How well do first-principles methods describe Ca2InN (Cmcm)?

Superconducting temperature. Experiment gives 0.6 K (from the heat capacity's jump, on a polycrystal). Calculations give 3.3 K with r2SCAN, by Allen and Dynes formula, 2.9 K with isotropic Eliashberg theory in r2SCAN, 3.9 K with anisotropic Eliashberg theory in r2SCAN, 2.9 K with DFT (r2SCAN), 2.3 K with anisotropic Eliashberg theory in PBEsol, 3.1 K with r2SCAN, by McMillan's formula and 1.6 K with isotropic Eliashberg theory in PBEsol.

Volume. Measurements give 22.16 Å³/atom (diffraction). Calculations give 22.41 Å³/atom with DFT (PBE), 21.39 Å³/atom with PET-OMAD-S (machine-learned potential), 22.49 Å³/atom with PET-OMat-S (machine-learned potential), 21.34 Å³/atom with DFT (PBEsol), 21.45 Å³/atom with WC, 21.65 Å³/atom with r2SCAN+rVV10, 20.42 Å³/atom with DFT (LDA), 21.98 Å³/atom with DFT (r2SCAN) and 21.97 Å³/atom with PET-MAD-S 1.6 (machine-learned potential).

Band gap. Measurements give 0 eV (a metal, no gap). Calculations give 0.00 eV with DFT (PBEsol), 0.00 eV with hybrid DFT (HSE06), 0.00 eV with rev-vdW-DF2, 0.00 eV with vdW-DF-cx, 0.00 eV with DFT (LDA), 0.00 eV with DFT (r2SCAN), 0.00 eV with r2SCAN+rVV10, 0.00 eV with DFT (PBE) and 0.00 eV with WC.